Calculated properties

Calculations on tetragonal CaCdO2 (No. 141) (start: r²SCAN) with GW (G0W0@r²SCAN) yield a theoretical band gap of 2.79 eV. Measurements on Cd0.5Ca0.5O (alloy, Fm-3m) find an optical gap of 2.83 eV.
Calculations on CdCl (C2/m) with evGW0 yield a theoretical band gap of 3.43 eV.
With HSE06 hybrid DFT, we obtain for tetragonal Ba2HfSe4 (No. 139) a theoretical band gap of 1.19 eV.
Calculations on cubic Cs2NaInCl6 (No. 225) with HSE06 hybrid DFT yield a theoretical band gap of 4.57 eV. In experiments on it, the optical gap is 4.9 eV (powder, UV-vis absorption).
Calculations on rhombohedral CsTe2O6 (No. 166) with DD-r²SCANH with spin-orbit coupling yield a theoretical band gap of 1.82 eV. Experiment gives CsTe2O6 (R-3m) a band gap of 1.36 eV (powder, diffuse reflectance).
With PBE0, we obtain for monoclinic NaTiO(PO4) (No. 9) a theoretical band gap of 5.81 eV.
With r2SCAN meta-GGA, we obtain for tetragonal Ti2Tc (No. 139) a theoretical band gap of 0.00 eV.
Calculations on Ruddlesden-Popper Sr2HfO4 (I4/mmm) with HSE06 hybrid DFT yield a theoretical band gap of 5.27 eV.
Calculations on rhombohedral Rb13S2 (No. 148) with r2SCAN meta-GGA yield a theoretical band gap of 0.00 eV.
With HSE06 hybrid DFT, we obtain for tetragonal Rb2PtH4 (No. 139) a theoretical band gap of 3.62 eV.
Calculations on trigonal CuScTe2 (No. 156) with HSE06 hybrid DFT yield a theoretical band gap of 1.00 eV.
With r²SCAN+rVV10, we obtain for rhombohedral LaSiI (No. 166) a theoretical band gap of 0.00 eV.
With HSE06 hybrid DFT, we obtain for orthorhombic YPO4 (No. 63) a theoretical band gap of 6.44 eV. As measured, YPO4 (I41/amd) has a band gap of 8.1 eV.
With HSE06 hybrid DFT, we obtain for 2H-LiNbSe2 (P63/mmc) a theoretical band gap of 1.01 eV.
With DFT-LDA, we obtain for LiSbTe (F-43m) a theoretical band gap of 0.00 eV.
With HSE06 hybrid DFT, we obtain for monoclinic Sr2CdWO6 (No. 14) a theoretical band gap of 4.69 eV.